formula, symmetry, system, theory, result, observed
NiAg₁₁Sn₃Sb, "Pm, no. 6", "biaxial ε∥ = -2%, (100) plane", r²SCAN, length of lattice vector a 5.320 angstrom; b 4.652 angstrom; lattice parameter c 11.84 angstrom; mass density 9.771 g/cm3; mean NN distance 2.819 angstrom; distance from antimony to the closest atom in its first coordination shell 2.604 angstrom, -
Pb2TiZrO6, P4/mmm, -, PBE, length of lattice vector a 4.101 angstrom; lattice parameter c 8.114 angstrom; mass density 7.903 g/cm3; mean NN distance 2.163 angstrom, -
MnCo₇, "P4/mmm, no. 123", -, PBEsol, length of lattice vector a 3.467 angstrom; lattice parameter c 6.930 angstrom; mass density 9.320 g/cm3; mean NN distance 2.450 angstrom; distance from cobalt to the closest atom in its first coordination shell 2.449 angstrom; longest Co–neighbour distance in the first coordination sphere 2.452 angstrom, -
Ti₄Co₇Ge₆, "Im3̄m, no. 229", -, PBEsol, length of lattice vector a 7.554 angstrom; mass density 8.012 g/cm3; mean NN distance 2.433 angstrom, -
CoPt₂PdSi₄, "Pm, no. 6", -, r²SCAN, length of lattice vector a 5.402 angstrom; b 3.496 angstrom; lattice parameter c 5.957 angstrom; mass density 9.859 g/cm3; mean NN distance 2.353 angstrom; angle β between the conventional lattice vectors a and c 90.25 degrees, -
LaYAl₂O₆, "R32, no. 155", -, PBE, length of lattice vector a 5.362 angstrom; lattice parameter c 13.00 angstrom; mass density 5.813 g/cm3; mean NN distance 2.003 angstrom; distance from aluminum to the closest atom in its first coordination shell 1.907 angstrom; longest Al–neighbour distance in the first coordination sphere 1.932 angstrom, -
MgMn₆Sn₆, "P6/mmm, no. 191", -, PBEsol, length of lattice vector a 5.363 angstrom; lattice parameter c 8.793 angstrom; mass density 8.085 g/cm3; mean NN distance 2.708 angstrom; distance from manganese to the closest atom in its first coordination shell 2.681 angstrom; longest Mn–neighbour distance in the first coordination sphere 2.759 angstrom, "a = 5.524, c = 9.037 Å (single crystal, XRD)"
beta-tridymite SiO₂, "P6₃/mmc, no. 194", "biaxial ε∥ = +1.2%, (0001) plane", PBEsol, length of lattice vector a 5.322 angstrom; lattice parameter c 8.508 angstrom; mass density 1.912 g/cm3; mean NN distance 1.616 angstrom; distance from silicon to the closest atom in its first coordination shell 1.610 angstrom; longest Si–neighbour distance in the first coordination sphere 1.621 angstrom, "unstrained SiO2 (high tridymite, P63/mmc): density 2.2 g/cm³ (given as specific gravity); unstrained SiO2 (high-tridymite, hexagonal, P63/mmc): a = 5.03, c = 8.22 Å"
MgZnTe₂, "P3m1, no. 156", "biaxial ε∥ = -1.2%, (0001) plane", PBEsol, length of lattice vector a 4.342 angstrom; lattice parameter c 22.08 angstrom; mass density 4.765 g/cm3; mean NN distance 2.668 angstrom; distance from magnesium to the closest atom in its first coordination shell 2.728 angstrom; longest Mg–neighbour distance in the first coordination sphere 2.791 angstrom, -
Fe₂Ni₂O, "Cmmm, no. 65", uniaxial strain ε = +0.75% along [001], PBEsol, length of lattice vector a 6.172 angstrom; b 6.567 angstrom; lattice parameter c 2.615 angstrom; mass density 7.680 g/cm3; mean NN distance 1.967 angstrom; distance from nickel to the closest atom in its first coordination shell 1.913 angstrom, -
BaErMn2O5, P4/nmm, -, PBE+U, length of lattice vector a 5.590 angstrom; lattice parameter c 7.733 angstrom, -
Hg₂SSe, "Amm2, no. 38", 1 GPa, rVV10, length of lattice vector a 3.880 angstrom; b 3.780 angstrom; lattice parameter c 13.27 angstrom; mass density 8.743 g/cm3; mean NN distance 2.712 angstrom; mean first-shell distance ⟨R⟩ for the Hg site 2.824 angstrom, -
ScGaO3, P63/mmc, -, PBEsol, length of lattice vector a 3.289 angstrom; lattice parameter c 11.73 angstrom; mass density 4.915 g/cm3; mean NN distance 1.968 angstrom; distance from scandium to the closest atom in its first coordination shell 2.137 angstrom; longest Sc–neighbour distance in the first coordination sphere 2.137 angstrom, -
AlB3N4, P-6m2, -, rVV10, length of lattice vector a 2.713 angstrom; lattice parameter c 13.76 angstrom; mass density 2.185 g/cm3; mean NN distance 1.567 angstrom, -
Bi5Sb3, R3m, -0.8% uniaxial strain along [11-20], r²SCAN, length of lattice vector a 8.941 angstrom; lattice parameter c 12.16 angstrom; mass density 8.385 g/cm3; mean NN distance 3.001 angstrom; distance from antimony to the closest atom in its first coordination shell 2.991 angstrom; longest Sb–neighbour distance in the first coordination sphere 3.004 angstrom, -
Pb₂HfTiO₆, "P4/mmm, no. 123", -, PBEsol, length of lattice vector a 4.041 angstrom; lattice parameter c 7.991 angstrom; mass density 9.378 g/cm3; mean NN distance 2.136 angstrom; smallest separation between any lead atom and another atom 2.770 angstrom, -